Computed values

When Th2PtSi3 (thorium platinum silicide) (Imm2) is calculated with DFT (r2SCAN), the net moment is 0.0 μB per atom. We ran r2SCAN+rVV10 on lithium borocarbide (LiBC) (P6_3/mmc) and found that its energy of formation is -0.5 eV per atom. When KCu4S3 (potassium copper sulfide) (P4/mmm) is calculated with r2SCAN+rVV10, the width of the clear window above the lowest plasmon is 0.24 eV, the width of the hyperbolic range of photon energy is 0.00 eV, the chroma C* is 7, the lightness L* is 51, the redness a* is -7 and the yellowness b* is 2. We ran DFT (r2SCAN) on lithium orthovanadate (Li3VO4) (Pmn2_1) and found that its static permittivity is 6. Measurements on Li3VO4 (Pmn21) find a static permittivity of 6.65 (powder, microwave dielectric measurement). When Y2ThC2Br2 (R-3m) is calculated with HSE06+D3, the computed band gap is 0.3 eV. When tin selenide (SnSe) (Ama2) is calculated with DFT (r2SCAN), the density-of-states mass of the electrons is 0.36 mₑ, the electron mass in the lightest direction is 0.09 mₑ, the electron mass in the heaviest direction is 0.91 mₑ, the electrons' distance to the next band at their edge is 2.72 eV, the density-of-states mass of the holes is 0.63 mₑ and the hole mass in the lightest direction is 0.18 mₑ. Experiment gives SnSe (orthorhombic, distorted NaCl, Pnma) a hole mass of 0.15 m_e. When Rb2NbO3F (Cm) is calculated with DFT (PBEsol), the volume is 16 Å³ per atom. When TlMoO2F3 (P2_1) is calculated with DFT (r2SCAN), the net moment is 0.0 μB per atom. We ran DFT (r2SCAN) on YCuS2 (yttrium copper sulfide) (C2/m) and found that its density is 3.90 g/cm³ and its cohesive energy is 5.00 eV/atom. When YHfTaO6 (yttrium hafnium tantalum oxide) (C2/c) is calculated with hybrid DFT (HSE06), the computed band gap is 4.8 eV. When Sr4Bi2O (I4/mmm) is calculated with r2SCAN+rVV10, the hole mass in the heaviest direction is 1.34 mₑ, the holes' distance to the next band at their edge is 0.00 eV, the electrons' least distance to the next band, among the states near their edge is 0.31 eV, the holes' least distance to the next band, among the states near their edge is 0.00 eV and the mean mass of the heavier carrier is 0.41 mₑ. When Ge7SiAs8Se8 (Fdd2) is calculated with r2SCAN, of the electrons alone, at long wavelengths, the refractive index is 2.932 and the birefringence is 0.411. When Cs2Sr(N3)4 (Cmcm) is calculated with DFT (r2SCAN), the energy of formation is -0.2 eV per atom. When FrUTaO6 (francium uranium tantalum oxide) (P2_1) (temperature: 300) is calculated with Boltzmann equation in r2SCAN, the mean lattice thermal conductivity in r2SCAN at 300 K is 1.44 W/(m K), the lattice thermal conductivity in its worst direction at 300 K by the Boltzmann equation in r2SCAN is 1.40 W/(m K), the ratio of the best direction's lattice thermal conductivity to the worst's at 300 K by the Boltzmann equation in r2SCAN is 1.06, the mean width of the phonons, as a share of their frequency, in r2SCAN at 300 K is 4.3 % and the share of the lattice thermal conductivity that is tunnelling between modes at 300 K by the Boltzmann equation in r2SCAN is 43 %. When Y2SiI (R-3m) is calculated with DFT (PBEsol), the resistivity at 300 K of a square wire 8 nm wide is 40.3 μΩ cm. When Ba3GeO (Imma) is calculated with hybrid DFT (HSE06), the net moment is 0.0 μB per atom. When fluorite-type scandium dihydride (Fm-3m) (element: Sc) is calculated with PBEsol, harmonic, the lowest optical phonon at Γ (negative if imaginary) by PBEsol is 1022 cm⁻¹, the highest phonon at Γ without the LO shift by PBEsol is 1208 cm⁻¹, the lowest phonon among the waves that double the cell (negative if imaginary) by PBEsol is 173 cm⁻¹, the most imaginary phonon (negative, or 0 if there is none) by PBEsol is 0 cm⁻¹, the top of the phonon spectrum by PBEsol is 1240 cm⁻¹ and the mean phonon frequency by PBEsol is 813 cm⁻¹. When AuSb7Te (P3m1) is calculated with DFT (r2SCAN), the net moment is 0.0 μB per atom. When potassium chlorate (KClO3) (Pnma) is calculated with DFT (r2SCAN), the volume is 17 Å³ per atom. When it is measured, the volume is 17.35 Å³/atom (296 K, diffraction). When KBeBO3 (Cc) is calculated with DFT (r2SCAN), the electronic permittivity is 2.30. When Na4HgP2 (sodium mercury phosphide) (R-3m) is calculated with G0W0@r2SCAN (with r2SCAN's spin-orbit coupling added), the computed least direct gap by G0W0 with spin-orbit coupling is 2.30 eV and the computed excess of the least direct gap over the band gap by G0W0 with spin-orbit coupling is 0.24 eV. We ran r2SCAN+rVV10 on NaAg3Sc4S8 (sodium silver scandium sulfide) (P-3m1) (remark: without LO-TO splitting) and found that its top optical phonon is 340 cm⁻¹. We ran optB86b-vdW on ZnSiP2S8 (P-42m) and found that its volume is 25 Å³ per atom. When Th2Pd (I4/mcm) is calculated with r2SCAN, from the optical spectrum, the plasma energy of the free electrons is 3.89 eV.